Computed values

1. Zr2RuGa3 (Cm, monoclinic): r²SCAN cell volume per atom 17.4 Å³ per atom
2. AgCN (R3m, rhombohedral): r2SCAN+rVV10 highest Γ-point phonon frequency without LO–TO splitting 2211 cm-1, position of the strongest Raman peak between 120 and 400 cm⁻¹ 286 cm-1, scattering efficiency S of the strongest band at Raman shifts from 120 to 400 cm⁻¹ 237.1 10⁻⁹ per cm and steradian, area of the most intense Raman band in the 120–400 cm⁻¹ range as a percentage of the full-spectrum area 21 %, total Raman efficiency S_tot in the 120–400 cm⁻¹ window without LO lines 237.1 10⁻⁹ per cm and steradian; vs lab value: highest zone-centre phonon 2164 cm⁻¹ (powder, infrared spectroscopy)
3. Mn13Fe2 (P-1, triclinic): r²SCAN shear modulus of elasticity 60 GPa, Young modulus 146 GPa
4. ordered Ge0.25Si0.75O2 (P3221, trigonal): Boltzmann equation in r2SCAN relative coherence contribution to the lattice thermal conductivity at 300 K (BTE, r2SCAN) 13.00 %, κ_ph anisotropy ratio (max/min, 300 K, r2SCAN-BTE) 2.34, κ_lat along the lowest-conductivity axis (T = 300 K, BTE, r²SCAN) 3.38 W/mK, mean relative phonon linewidth at 300 K (r2SCAN) 1.7 %, lattice thermal conductivity (κ_xx + κ_yy + κ_zz)/3 at 300 K in r2SCAN 4.89 W/mK
5. Sr2SiO4 (Cmc21, orthorhombic): r2SCAN0 cell volume per atom 12.3 Å³ per atom
6. Th3IrTe2 (C2/m, monoclinic): r2SCAN+rVV10 cell volume per atom 30.6 Å³ per atom
7. InTe (Fm-3m): r2SCAN with the coupling to phonons electronic heat capacity coefficient γ_el (r2SCAN functional) 3.69 mJ/(mol K²)
8. Li2Ti6O13 (C2/m): Boltzmann equation in r2SCAN relative coherence contribution to the lattice thermal conductivity at 300 K (BTE, r2SCAN) 15.56 %, κ_ph anisotropy ratio (max/min, 300 K, r2SCAN-BTE) 1.90, κ_lat along the lowest-conductivity axis (T = 300 K, BTE, r²SCAN) 3.32 W/mK, mean relative phonon linewidth at 300 K (r2SCAN) 3.5 %, lattice thermal conductivity (κ_xx + κ_yy + κ_zz)/3 at 300 K in r2SCAN 5.13 W/mK
9. MnSn2O6 (Pbcn): r2SCAN+U theoretical minimum vertical gap between the valence and conduction bands 2.02 eV
10. Ca2Sn3O8 (C2/m, monoclinic): r2SCANh theoretical minimum vertical gap between the valence and conduction bands 4.48 eV, theoretical energy gap including spin-orbit interaction 4.21 eV, density ρ 5.24 g cm⁻³, decomposition energy (negative if stable) 20 meV per atom
11. TaMn2 (P63/mmc, hexagonal): r²SCAN formation enthalpy -0.10 eV per atom; vs lab value: formation enthalpy -43.51 kJ/mol (C14 Laves, MgZn2-type, high-temperature direct synthesis calorimetry)
12. PmSe (P63/mmc, hexagonal): r2SCAN+rVV10 formation enthalpy -2.04 eV per atom